Computed values

Formula & Space group & Case & measured & Theory & Remark & Result \\
\hline
SrAuGe2 & Cmcm & +1% biaxial strain in the (001) plane & - & r²SCAN & - & volume 23.1 Å3/atom \\
AlOBr & Pmmn & - & - & r2SCAN+D3(BJ) & - & Hill shear modulus 36.62 GPa; Young's modulus (Voigt–Reuss–Hill average) 89.17 GPa; Voigt-Reuss-Hill Poisson ratio ν_VRH 0.217 \\
CoNi5 & P2/m & +1.5% biaxial strain in the (100) plane & - & GGA-PBEsol & - & computed electronic band gap 0.00 eV \\
Zn8S5Se2Te & P3m1 & -1.5% biaxial strain in the (0001) plane & - & HSE & - & computed electronic band gap 1.07 eV \\
Fe2Ni7 & P-62m & +2.4% biaxial strain in the (10-10) plane & - & r2SCAN-L & - & average DOS within approximately ±0.2 eV of the Fermi level 0.903 states/eV per atom; degree of spin polarisation around E_F -66.25 %; maximum local spin moment 2.817 μB \\
Ni5MgAs & P4/mmm & - & - & r²SCAN & - & volume 12.3 Å3/atom \\
MgCoPI & Pmm2 & - & - & r²SCAN & - & formation energy -0.36 eV atom⁻¹ \\
Ti7Co & Pm-3 & - & - & r²SCAN & - & average DOS within approximately ±0.2 eV of the Fermi level 1.823 states/eV per atom \\
CsCl-type SrS & - & at 1.5 GPa & - & LDA & - & electron band mass 0.33 mₑ \\
UBi2O6 & P-3m1 & +0.5% biaxial strain in the (0001) plane & - & r²SCAN & - & lowest optical phonon frequency at Γ (imaginary shown as negative) 62.29 1/cm; average ε_∞ 7.027; polarization-averaged long-wavelength refractive index 2.651; n_e − n_o -0.044 \\
Mn6C & P-31m & - & - & MACE-MPA-0 (machine-learned potential) & - & bulk modulus B 164 GPa \\
Al4Ni3Ag & P-4m2 & +1.6% uniaxial strain along [001], other dimensions held & - & HSE & - & computed electronic band gap 0.00 eV \\
SrSnSe2 & Pmc21 & - & - & PET-OMat-S (machine-learned potential) & - & formation energy -1.25 eV atom⁻¹ \\
VCu3 & P63/mmc & - & - & SOGGA11 & not the ground state & volume 13.5 Å3/atom \\
HgGeS & Cmcm & - & - & GGA-PBEsol & - & volume 23.9 Å3/atom \\
LuCuP2 & P4/nmm & - & - & HSE & - & volume 16.1 Å3/atom \\
AgHF2 & P63/mmc & - & - & HSE & - & theoretical density 4.149 g/cc; average nearest-neighbor distance ⟨d_NN⟩ 1.475 Å; a-axis lattice constant 3.817 Å; c 9.320 Å; avg. NN distance at the Ag site (6 neighbors) 2.509 Å \\
NiCo6Ag & P4/mmm & at 9 GPa & - & r²SCAN & - & a-axis lattice constant 3.550 Å; c 7.065 Å; theoretical density 9.701 g/cc; average nearest-neighbor distance ⟨d_NN⟩ 2.452 Å; minimum first-shell coordination distance d_min of Ag 2.510 Å; maximum distance from Ag to its first-shell neighbors 2.578 Å \\
ZrTiO4 & Pmmm & +2.4% uniaxial strain along [010] & - & r²SCAN & - & maximum distance from O to its first-shell neighbors 2.163 Å; average strain perpendicular to the loading direction -0.288 % \\
A15 Ta3Sn & - & at 4 GPa & Ta3Sn (Pm-3n) at ambient pressure: volume 18.36 Å³/atom (diffraction) & MACE-MPA-0 (machine-learned potential) & - & volume 18.2 Å3/atom \\
In4GaScAs6 & Pmm2 & - & - & rSCAN & - & electron band mass 0.08 mₑ \\
In2Ga3P4As & Cm & at 4 GPa & - & evGW@r2SCAN & doubtful: the k-points may have missed a band edge, or a crossing of bands & computed electronic band gap 2.07 eV \\
Rh4Zn3Bi & I4/mmm & - & - & GGA-PBEsol & - & lowest optical phonon frequency at Γ (imaginary shown as negative) 101.4 1/cm \\
CaAg2Se4 & I41/a & - & - & LAK & doubtful: it includes the strain energy of another functional's geometry & formation energy -0.53 eV atom⁻¹ \\